First-principles data

Formula  Symmetry  Functional  V/N [Å³/atom]  observed
BeP₂N₄  I4̄2d  PBE  8.7  -
CaPt₃As₂  Imma  r2SCAN  18.6  -
spinel Fe₂GaO₄  -  r2SCAN  10.5  -
CrThS₃  Pnma  PBEsol  19.0  -
B₆O  R3̄m  PBE  7.4  volume 7.34 Å³/atom (diffraction)
NaNi₂P₂  I4/mmm  r2SCAN+rVV10  13.4  -
Li₂SiO₃  Cmc2₁  HSE06  9.8  volume 9.84 Å³/atom (diffraction)
ScNiSn  P6₃mc  r2SCAN  18.2  ScNiSn (Pnma): volume 18.03 Å³/atom (diffraction)
LuMn₅Sb₆  R3̄  r2SCAN  23.3  -
ThCr2Si2-type BaPd2As2  I4/mmm  r2SCAN+rVV10  20.9  -
PbICl  Pnma  r2SCAN  32.6  -
FeCrSe2  P-3m1  r2SCAN  17.8  -
KSrSb  Pnma  r2SCAN+rVV10  39.2  -
(P3N3Br2Cl4)(Br2)  Cm  r2SCAN+D4  25.8  -
Cs₄Al₆O₁₁  C2/m  r2SCAN  16.2  -
BeCN2  I-42d  PBE  9.7  -
Ta₂Re₂Co₃  P6/mmm  r2SCAN  13.8  -
NaPr(CO₃)₂  Pmc2₁  PBE  12.1  -
Pr3Ni3Bi4  I-43d  r2SCAN  24.1  -
NbF₄  I4/mmm  r2SCAN  13.6  -
Sc₃Ti₂Ga₃  P6₃/mcm  PBE  19.1  -
HfPt5  F-43m  r2SCAN  16.6  -
Ba₃InRu₂O₉  P6₃/mmc  r2SCAN  14.1  volume 14.11 Å³/atom (diffraction)
LiYbAs  Pnma  r2SCAN  19.9  -
Mg₂MnTiO₆  R3  PBE  10.2  -
Tl₄SnSe₂S₂  P1̄  r2SCAN+rVV10  30.0  -
CoSi₃BP₄  P1  PBE  14.8  -
β-Rb₂C₂O₄  -  r2SCAN+rVV10  15.6  volume 16.09 Å³/atom (diffraction)
UOsSi  P6₃/mmc  r2SCAN  18.3  -
Ta₃N₅  Cmcm  PBE  13.0  volume 12.73 Å³/atom (diffraction)
BaFeO₂F  C222₁  PBE  16.8  -
BaIn₂O₄  Fd3̄m  r2SCAN+rVV10  15.9  BaIn2O4 (P21/c): volume 14.68 Å³/atom (diffraction)